Calculations on Sr₂MgCu₄Sn₃ [P4̄m2] with r²SCAN yield a formation energy from the elements of -0.33 eV/atom. Calculations on MnIBr₂ [Cm] with HSE06 yield a calculated Eg (one spin channel) of 3.87 eV. With r²SCAN, we obtain for HgB4O6F2 [P-1] a number of electrons in occupied 2p states per F atom of 5.6 and a centre of gravity of the occupied F 2p states with respect to the top of the valence band of -3.27 eV. With r2SCAN+rVV10, we obtain for K₃SbTe₃ [P2₁3] a modulus of rigidity of 7.6 GPa, a tensile modulus of 19.1 GPa, a Poisson's ratio of 0.26, a mass per unit volume of 3.78 g/cm^3, an inverse volume compressibility of 13.2 GPa and a universal anisotropy index (5G_V/GR + KV/KR − 6) of 0.05. With r²SCAN, we obtain for NpPd2Ge2 [I4/mmm] a number of electrons in occupied 4s states per Ge atom of 1.3, a barycentre of the filled part of the Ge 4s band referenced to the Fermi energy of -9.16 eV, a number of electrons in occupied 4p states per Ge atom of 2.8 and a barycentre of the filled part of the Ge 4p band referenced to the Fermi energy of -3.34 eV. With r2SCAN+rVV10, we obtain for C₃₄H₂₂N₆O₁₄Zn₄ [P1̄] an inverse volume compressibility of 28.2 GPa. Calculations on NbPd3 [P63/mmc] with r²SCAN yield a number of electrons in occupied 4d states per Nb atom of 4.0, a barycentre of the filled part of the Nb 4d band referenced to the Fermi energy of -3.08 eV, a number of electrons in occupied 4d states per Pd atom of 9.2 and a barycentre of the filled part of the Pd 4d band referenced to the Fermi energy of -3.60 eV. With r²SCAN, we obtain for Sc₂Ni₉Al [P4/mmm] a DOS(EF) of 0.67 per eV per atom. With HSE06, we obtain for Dy₂V₂O₇ [Fd3̄m] (remark: 4f moments left out) a max. abs. magnetic moment per V atom (within atomic spheres) of 0.83 μ_B. With HSE06, we obtain for Tl₂TcI₂Br₄ [C2/m] a calculated VBM–CBM gap of 2.00 eV. Calculations on Hf₂Cu₄ZnAl [P3̄m1] with r²SCAN (remark: metallic, and in good metals electrons carry most of the heat) yield a K/μ of 2.02, a compressional wave velocity of 4.93 km s⁻¹, a transverse wave speed cT of 2.69 km s⁻¹, an average speed of sound of 3.00 km s⁻¹, a Debye temperature of 363 K and a minimum lattice thermal conductivity κ_min of 0.95 W/(m K). In experiments on C8H6Cl3NO (Pc), the volume is 12.33 Å³/atom (293 K, diffraction). With r2SCAN+rVV10, we obtain for C₈H₆Cl₃NO [Pc] a mean atomic volume of 11.5 Å³/atom.